VNi9Ga2 (P4/mmm); r2SCAN; volume 11.0 Å³/atom
monoclinic Pd$_{6}$Pt$_{2}$Cu (C2/m, #12); r2SCAN; volume 14.8 Å³/atom
tetragonal CsAs$_{4}$F$_{13}$ (I$\bar{4}$, #82); r2SCAN; volume 16.9 Å³/atom; vs measured: volume 17.10 Å³/atom (200 K, diffraction)
monoclinic KBaInSb$_{2}$ (C2/m, #12); r2SCAN+rVV10; volume 40.0 Å³/atom
K2UCl5 (Pnma); r2SCAN+U; volume 28.3 Å³/atom
SrLaB12 (P4/mmm); r2SCAN; volume 10.3 Å³/atom
orthorhombic Y$_{2}$Zn$_{3}$Si (Pmm2, #25); r2SCAN; volume 20.0 Å³/atom
tetragonal LaCmO$_{2}$Cl$_{2}$ (P4mm, #99); r2SCAN; volume 18.9 Å³/atom